pyrochlore Gd2Sn2O7, [110]–[001] shear strain: +5.4%; DFT (PBEsol); calculated energy gap: 2.72 eV [experimental value: unstrained Gd2Sn2O7 (Fd-3m): band gap = 4.9 eV (experimental value quoted from Pei et al.)]
NiPdZn10 (Imm2), +0.75% [010] uniaxial strain; HSE06 hybrid DFT; calculated energy gap: 0.00 eV
KTlMnSnI6 (R3), in the unit cell of TlAgMnSnI6; RS-DDH; calculated energy gap: 2.23 eV
La2MnPt3As4 (P-4m2), treated as non-magnetic; HSE06 hybrid DFT; calculated energy gap: 0.00 eV
PdP2F12 (P-1), on the lattice of PdAs2F12; HSE06 hybrid DFT; calculated energy gap: 2.99 eV
WMoRuNi (Pmm2), +1.6% uniaxial deformation along [010], cell otherwise fixed; AM05; calculated energy gap: 0.00 eV
Ru2PtNiAl4 (P4mm); BLYP+SOC; calculated energy gap: 0.00 eV
NbW3C4 (Fmm2); HSE06 hybrid DFT; calculated energy gap: 0.00 eV
WO2 (Pbca); HSE06 hybrid DFT; calculated energy gap: 0.00 eV
Bi2InGaC2O2 (P3m1), in the unit cell of Y2InGaC2O2; HSE06 hybrid DFT; calculated energy gap: 1.43 eV
C4H5N3O5 (P-1), under biaxial strain of -3.6% in the (001) plane, other dimensions fixed; SOGGA; calculated energy gap: 2.60 eV
Pt2S2SeTe (P21/m); HSE12s; calculated energy gap: 0.00 eV
HfZrTa4Mo2C6 (Pm), -0.75% biaxial strain in the (010) plane; HSE06 hybrid DFT; calculated energy gap: 0.00 eV
EuHgPb (P63mc); DFT-LDA; calculated energy gap: 0.00 eV
CuNiAl12 (R-3), -1.5% [11-20] uniaxial strain; HSE06 hybrid DFT; calculated energy gap: 0.00 eV
Be2Zn3SSe4 (I-4m2); optPBE-vdW; calculated energy gap: 1.82 eV
zinc-blende GaN (F-43m); CAM-B3LYP; calculated energy gap: 6.08 eV [experimental value: band gap = 3.23 eV (zincblende, 298 K)]
FeNi2Ga (P4/mmm), at 7.5 gigapascals; HSEsol; calculated energy gap: 0.00 eV
C16H12O2S9 (P-1); HSE06+D3(BJ); calculated energy gap: 1.91 eV
Ca2Au5Al2 (P4/mmm), biaxially strained by -1% in the (100) plane; DFT (PBEsol); calculated energy gap: 0.00 eV
SiS2 (P6_322); MVS; calculated energy gap: 2.25 eV
rock-salt RbF, +1% [001] uniaxial strain; HSE06@PBE; calculated energy gap: 7.76 eV [experimental value: unstrained RbF (Fm-3m): band gap = 10.3 eV]
In5AlP2As4 (P4mm); HSE06 hybrid DFT; calculated energy gap: 0.00 eV
PbSO3 (P21/m), +1.2% shear strain between [010] and [100]; r2SCAN meta-GGA; calculated energy gap: 3.78 eV
HfSn4S4Se6 (P3m1); rev-vdW-DF2; calculated energy gap: 0.42 eV
CsRbPb2Br6 (P4/mmm), [110]–[001] shear strain: +1.2%; HSE06 hybrid DFT; calculated energy gap: 2.29 eV
Cu2CoGaSe4 (Fmm2), parallel magnetic moments; r2SCAN meta-GGA; calculated energy gap: 0.00 eV
Co2NiCu3Sn2 (Pm); SOGGA11; calculated energy gap: 0.00 eV
B4NP2As (P3m1); TPSS; calculated energy gap: 0.00 eV
SnSbAs2 (R3m); HSE06 hybrid DFT; calculated energy gap: 0.00 eV
rock-salt HgO (Fm-3m), at 16 gigapascals; HSE06 hybrid DFT; calculated energy gap: 0.00 eV [experimental value: HgO (montroydite, Pnma) at ambient pressure: band gap = 1.9 eV]
TaMoRuIr5 (Pmm2); HSEsol; calculated energy gap: 0.00 eV